First-principles data

1. CaRhZn (Pnma): PET-OMAD-S (machine-learned potential) volume 19 Å^3/atom
2. YAgSe$_{2}$ (P-3m1): MACE-MPA-0+D3(BJ) (machine-learned potential) volume 23 Å^3/atom
3. TaCo$_{2}$Ga (Fm-3m): PBEsol volume 13 Å^3/atom; vs measured: volume 12.99 Å³/atom (diffraction)
4. HfCoSi$_{2}$ (Cmcm): PET-OMat-S (machine-learned potential) volume 14 Å^3/atom
5. Ca$_{2}$Ag$_{4}$Sn$_{3}$Ge (Amm2): r2SCAN volume 24 Å^3/atom
6. Au$_{2}$Zn$_{3}$ (Fdd2): PET-MAD-S 1.6 (machine-learned potential) volume 16 Å^3/atom
7. Ti4CuNi (P4/mmm): PBEsol volume 14 Å^3/atom
8. TaTi$_{3}$Mo$_{5}$ (Cm): r2SCAN volume 16 Å^3/atom
9. BaBi$_{2}$ (I4$_{1}$/amd): PBEsol volume 35 Å^3/atom
10. Fe$_{3}$CoPt$_{4}$Ni$_{6}$ (Pm): MACE-MPA-0 (machine-learned potential) volume 13 Å^3/atom
11. Rb$_{2}$SrZn$_{2}$Se$_{2}$S$_{2}$ (Cm): MACE-MPA-0 (machine-learned potential) volume 29 Å^3/atom
12. VMoSn$_{3}$Te$_{10}$ (Cm): PBEsol volume 28 Å^3/atom
13. Zr2TaTe6 (C2/m): r2SCAN+D3(BJ) volume 30 Å^3/atom
14. Cr$_{2}$MoAu$_{12}$ (I4/m): PBEsol volume 16 Å^3/atom
15. SnGe$_{2}$C$_{3}$Si$_{2}$ (P1): r2SCAN volume 14 Å^3/atom
16. K$_{2}$Cd$_{3}$SnP$_{4}$ (Cm): r2SCAN volume 26 Å^3/atom
17. Zr$_{2}$Co$_{2}$Au (P4/mbm): EAM (force field) (remark: doubtful: it relaxed to a cell whose proportions differ from the given one's by over 8%) volume 17 Å^3/atom
18. Rb$_{2}$RhCo$_{2}$S$_{4}$ (Fmmm): PBEsol volume 22 Å^3/atom
19. Cs$_{3}$H$_{2}$F (Immm): PET-MAD-S 1.6 (machine-learned potential) volume 30 Å^3/atom
20. Zr$_{4}$TiZn (P4/mmm): PBEsol volume 20 Å^3/atom
21. Al$_{5}$InP$_{2}$As$_{3}$Sb (Pmm2): r2SCAN volume 24 Å^3/atom
22. AuPd2InSn2 (P-3m1): PBEsol volume 19 Å^3/atom
23. Ti$_{4}$Ir$_{4}$Si$_{3}$Ge (Pm): r2SCAN volume 15 Å^3/atom
24. BaAu$_{3}$Tl$_{3}$ (Pmmn): SevenNet-l3i5 (machine-learned potential) volume 28 Å^3/atom